Crystal; Symmetry; Case; Functional; Calculated smallest direct gap [eV]; lab value
TiHfSnBaO₆; F4̄3m; -; PBEsol; 2.515; -
NiK₂As₂; Cmcm; +2.4% biaxial (100) strain at constant perpendicular cell length; LDA; 0.185; -
InGaAl2Se6; R3; +3.38% shear strain between [0001] and [1-100]; HSE06@PBE; 1.121; -
lead zirconate; Amm2; [001]–[010] shear strain: +3.38%; HSE06@PBE; 3.933; -
tetragonal perovskite strontium zirconate; -; -; PBE0@PBE; 6.405; -
nitratine (sodium nitrate); -; under 1.5 GPa; GLLB-SC; 5.800; -
AlGa₃N₄; Cm; +1.5% strain applied along the [001] axis; HSE06@PBE; 3.640; AlGa3N4 (alloy, P63mc): band gap 3.95 eV (film, 106 nm, 300 K, spectroscopic ellipsometry)
ScOH; Fddd; in the InOH lattice; r2SCAN+rVV10; 2.522; -
InAl₅N₆; P31m; biaxially strained by +1.5% in the (0001) plane; HSE06; 3.951; -
Sn3GeO8; P2/m; -; SCAN; 1.180; -
β-gallium nitride; -; -; HSE06; 2.775; band gap 3.3 eV (zincblende, low temperature)
lead titanate; Pm3̄m; in the PbSnO₃ lattice; GW (G0W0@LDA); 2.732; -
AlScCdTe₄; I4̄; -; LDA; 1.435; -
Ge₃HfO₈; P2/m; -; LDA; 1.516; -
Ga₃In₄As₇; R3m; -3% biaxial (0001) strain at constant perpendicular cell length; r2SCAN; 0.303; -
SnTiPbBaO₆; F4̄3m; -2.4% strain applied along the [001] axis; PBE; 2.805; -
Ga₆PAs₅; Cm; biaxially strained by -0.75% in the (001) plane; revPBE; 0.524; -
Ga₃InN₄; P3m1; -1.6% strain applied along the [0001] axis; HSE06@PBE; 1.555; Ga3InN4 (alloy, P63mc): band gap 2.55 eV (film, 105 nm, 295 K, optical transmission)
α-MgCl2; R-3m; +1.2% biaxial strain in the (0001) plane; PBE+D3(BJ); 5.411; unstrained MgCl2 (R-3m): band gap 9.2 eV
zinc silicon nitride; R3m; -; revPBE; 0.508; -
silver iodide; F4̄3m; -; GFN1-xTB (tight binding); 2.671; band gap 2.82 eV (sphalerite, 300 K, direct)
Cd2SnSiN4; Pc; +1.5% shear strain between [010] and [001]; HSE06@PBE; 1.611; -
HfS2; -; sheet, +1.5% biaxial strain in its plane; MS2; 2.348; -
Al₃In₂As₅; C2; -; PBE+D3(BJ); 0.811; -
VInSr₂O₆; Fm3̄m; [110]–[001] shear strain: +2.25%; PBEsol; 1.736; -
WSeTe; P6̄m2; +3% biaxial (0001) strain at constant perpendicular cell length; GLLB-SC; 0.477; -
Sn₄S₅Se₂Te; Cm; biaxially strained by +0.75% in the (001) plane; rSCAN; 0.412; -
PbSi₅N₈; Pm; in the GeSi₅N₈ lattice; GFN1-xTB (tight binding); 2.481; -
cubic potassium tin iodide; -; -; PBE0; 1.153; -
tetragonal bismuth oxybromide; P4/nmm; -; PBE+D3(BJ); 2.369; smallest direct gap 3.0 eV (293 K, optical absorption)
calcite-type strontium carbonate; -; -3% strain applied along the [11̄00] axis; HSE06@PBE; 6.700; -
ZnMgO₂; R3m; biaxially strained by -1.2% in the (0001) plane; PBEsol+D3(BJ); 1.667; ZnMgO2 (alloy, P63mc): band gap 4.5 eV (film)